Calculated properties

Crystal & Symmetry & Case & Functional & Mean atomic volume [Å³ per atom] & measured \\
\hline
LaPtNiSi & R3m & - & DFT-r2SCAN & 19 & - \\
Nb2PdNiZn2In2 & No. 115 & - & DFT-r2SCAN & 16 & - \\
Ag2CuSbS4 & No. 121 & - & MS-B86bl & 23 & - \\
wurtzite magnesium telluride & - & -1.5% (0001) biaxial strain & WC & 33 & unstrained MgTe (P63mc): volume 33.00 Å³/atom (diffraction) \\